Q: What does GFN1-xTB (tight binding) give for CaF2-type nickel disilicide (at 3 GPa)?
A: The mean atomic volume is 14.5 Å³/atom.
Experiment gives NiSi2 (Fm-3m) at ambient pressure a volume of 13.17 Å³/atom (diffraction).

Q: What does PBE give for L10 FeNi (P4/mmm)?
A: The E<sub>form</sub> is -0.07 eV per atom.

Task: estimate the GFN1-xTB (tight binding) result for Mo4S3Se4Te (P3m1) (remark: doubtful: it relaxed to a cell whose proportions differ from the given one's by over 8%).
Answer: mean atomic volume 19.2 Å³/atom

Task: estimate the r²SCAN result for cubic double perovskite strontium zinc tungstate (at 2 GPa).
Answer: CBM effective mass 1.67 m₀

Task: estimate the r²SCAN result for CuCaP (P6<sub>3</sub>/mmc, #194) (-3% strain applied along the [0001] axis) (remark: without LO-TO splitting).
Answer: top zone-centre optical mode 300 cm-1

Q: What does PBE give for orthorhombic iron(II) disulfide ((001)-plane biaxial strain: +2%)?
A: The longest S–X distance (X = first-shell neighbor) is 2.305 Å and the ε<sub>zz</sub> (z normal to the (001) plane) is -0.955 %.

Q: What does r²SCAN give for cesium fluorosilicate (Cs<sub>2</sub>SiF<sub>6</sub>) (Fm-3m, #225)?
A: The computed lowest direct bandgap is 8.131 eV.

Q: What does LDA give for CuRh (P-6m2, #187)?
A: The N(E) within ~0.4 eV of E<sub>F</sub> is 1.270 states/eV per atom and the largest atomic spin magnetic moment is 0.000 μB.

Task: estimate the LAK result for tetragonal rutile tin dioxide.
Answer: CBM effective mass 0.22 m₀
Experiment gives it an electron mass of 0.24 m_e (rutile).

Task: estimate the RPBE+D3 result for Sn<sub>2</sub>AgAuLi<sub>2</sub> (P-6m2, #187) ((0001) plane strained biaxially by +2%, remaining dimensions unchanged).
Answer: N(E) within ~0.2 eV of E<sub>F</sub> 0.295 states/eV per atom, ΔE vs. the undeformed cell 7.432 meV per atom and average in-plane normal stress (+ tensile, − compressive) 2.681 GPa

Q: What does PBE give for Hf<sub>2</sub>ScRbO<sub>6</sub> (Amm2, #38) (at 7.5 GPa)?
A: The directionally averaged hole effective mass (harmonic mean) is 1.779 m₀.

Task: estimate the PBE result for cadmium telluride (CdTe).
Answer: computed lowest direct bandgap 0.584 eV
Experimentally, it has a band gap of 1.47 eV (300 K).